DFT results

triclinic ordered ZrBr$_{1.5}$Cl$_{2.5}$ (P1), +2% (001) biaxial strain, out-of-plane dimension fixed | PBE+D3(BJ) | calculated E$_{g}$^dir: 3.139 eV
Ag2Zn (I4/mmm) | DFT-PBE | DOS near E$_{F}$ (about ±0.2 eV): 0.289 states/eV per atom | average v$_{F}$: 11.42 10⁵ m/s
monoclinic Ti$_{3}$NbO$_{8}$ (P2/m), under biaxial strain of +1% in the (010) plane | DFT-PBE | calculated energy band gap: 0.00 eV
orthorhombic Fe$_{2}$Y$_{3}$Si$_{3}$ (Cmcm) | DFT-PBE | max. atomic spin moment m$_{s}$: 0.000 Bohr magnetons
zinc blende ZnSe (F$\bar{4}$3m) | DFT-PBEsol | bulk modulus K: 66 GPa; vs experimental value: bulk modulus 62 GPa (zincblende, ultrasonic)
orthorhombic HfGe$_{2}$TiO$_{8}$ (Pmm2) | PBE+D3(BJ) | mean atomic volume: 11.2 Å^3/atom
tetragonal In$_{4}$CuAg (I422) | PET-MAD-S 1.6 (machine-learned potential) | E$_{form}$: -0.01 eV atom⁻¹
monoclinic LuCsC$_{2}$O$_{6}$ (C2/c), uniaxially strained by +2% along [100], zero transverse strain | HSE06@PBE | calculated E$_{g}$^dir: 6.726 eV
trigonal GaIn$_{2}$ScN$_{4}$ (P3m1) | DFT-PBE | E$_{form}$: -0.43 eV atom⁻¹
monoclinic VTaZrSi$_{6}$ (P2), -0.75% uniaxial deformation along [010] | DFT (r2SCAN) | maximum first-shell bond length around vanadium: 2.858 Å | average strain perpendicular to the loading direction: 0.125 %
rhombohedral antimony arsenide (R3m) | SevenNet-l3i5 (machine-learned potential) | lowest zone-center optical phonon frequency (negative if imaginary): 128.4 cm^-1
rhombohedral Li$_{2}$GeTeO$_{6}$ (R3), +2% (0001) biaxial strain, out-of-plane dimension fixed | PBE+D3(BJ) | harmonic average of the effective mass of holes over crystal directions: 2.334 mₑ
orthorhombic Sn$_{8}$AuAg (C222) | DFT-PBEsol | calculated energy band gap: 0.00 eV
B3 aluminum antimonide | GW (G0W0@PBE) | calculated E$_{g}$^dir: 2.205 eV; vs experimental value: smallest direct gap 2.3 eV
orthorhombic Ti$_{2}$ZrHfSi$_{8}$ (Amm2), under biaxial strain of -1% in the (001) plane | DFT-PBE | DOS near E$_{F}$ (about ±0.4 eV): 0.265 states/eV per atom
cubic Mn$_{2}$In$_{2}$O$_{7}$ (Fd$\bar{3}$m), magnetic ordering: ferromagnetic | DFT-PBEsol | a-axis length: 9.713 Å | mass density: 6.546 g/cc | average nearest-neighbor distance ⟨d$_{NN}$⟩: 1.943 Å; vs experimental value: Mn2In2O7 (Fd-3m): a = 9.708 Å
monoclinic PbGe$_{3}$SSe$_{3}$ (Pm) | DFT (LDA) | conduction-band effective mass: 0.31 mₑ
Ba2TiNbS6 (P-3m1), -2.4% uniaxial strain along [1-100], other dimensions held | CHGNet 0.3.0 (machine-learned potential) | E(ε) − E(0): 2.088 meV atom⁻¹ | σ$_{uniaxial}$ (tensile > 0): -1.230 GPa
monoclinic ordered Sn$_{0.2}$Ge$_{0.1}$Si$_{0.7}$ (Cm), under biaxial strain of -1% in the (010) plane | HSE06@PBE | calculated E$_{g}$^dir: 1.076 eV
orthorhombic Pb$_{2}$MgS$_{2}$Se (Imm2) | DFT-PBEsol | E$_{form}$: -0.78 eV atom⁻¹
MgTi (R-3m) | PET-OMat-S (machine-learned potential) (remark: without LO-TO splitting) | maximum zone-center phonon frequency (no LO-TO splitting): 250 cm^-1
rock salt lithium bromide, pressure: 0.5 GPa | DFT (r2SCAN) | mean atomic volume: 20.0 Å^3/atom; vs experimental value: LiBr (Fm-3m) at ambient pressure: volume 20.81 Å³/atom (diffraction)
cubic BiLi$_{5}$O (F$\bar{4}$3m), pressure: 4 GPa | PBE+D3(BJ)+SOC (remark: doubtful: the gap is so narrow that the bands may be crossed or inverted) | calculated energy band gap: 0.02 eV
α-quartz germania | DFT (LDA) | lowest zone-center optical phonon frequency (negative if imaginary): 121.1 cm^-1 | one-third of the trace of the high-frequency dielectric tensor: 3.240 | polarization-averaged long-wavelength refractive index: 1.800 | n$_{e}$ − n$_{o}$: 0.035; vs experimental value: refractive index 1.735 (quartz), size of the birefringence 0.04 (hexagonal); GeO2 (P42/mnm): electronic permittivity 4.1 (in the basal plane)
germanium monosulfide, atomically thin sheet, at the lattice parameters of SnS | DFT (r2SCAN) (remark: doubtful: it relaxed to a cell whose proportions differ from the given one's by over 8%) | conduction band minimum below the vacuum level: 3.52 eV
rhombohedral ordered AlP$_{0.5}$Sb$_{0.5}$ (R$\bar{3}$m) | MACE-MPA-0 (machine-learned potential) | E$_{form}$: -0.14 eV atom⁻¹
NiO (Fm-3m) | DFT-PBEsol (remark: not the ground state) | a-axis length: 4.101 Å | mass density: 7.195 g/cc | average nearest-neighbor distance ⟨d$_{NN}$⟩: 2.050 Å; vs experimental value: a = 4.17 Å (rock salt), density 6.809 g/cm³ (bunsenite, X-ray density)
tetragonal Y$_{2}$InGaN$_{4}$ (P4/mmm) | DFT (LDA) (remark: doubtful) | DOS near E$_{F}$ (about ±0.2 eV): 0.082 states/eV per atom
hexagonal ordered Ta$_{0.5}$Nb$_{0.5}$Co$_{2}$ (P$\bar{6}$m2), under biaxial strain of +1.2% in the (0001) plane | DFT-PBE | net magnetization: 0.29 μ_B/atom
hexagonal Li$_{6}$BSi$_{2}$ (P$\bar{6}$2m), at the lattice parameters of Ti$_{6}$BSi$_{2}$ | rSCAN | calculated energy band gap: 0.00 eV
CaMg2Bi2 (P-3m1), -4.5% uniaxial strain along [11-20] | WC | lowest zone-center optical phonon frequency (negative if imaginary): 57.11 cm^-1
SnAl2HfO6 (P4/mmm) | MACE-MPA-0 (machine-learned potential) | lowest zone-center optical phonon frequency (negative if imaginary): -177.4 cm^-1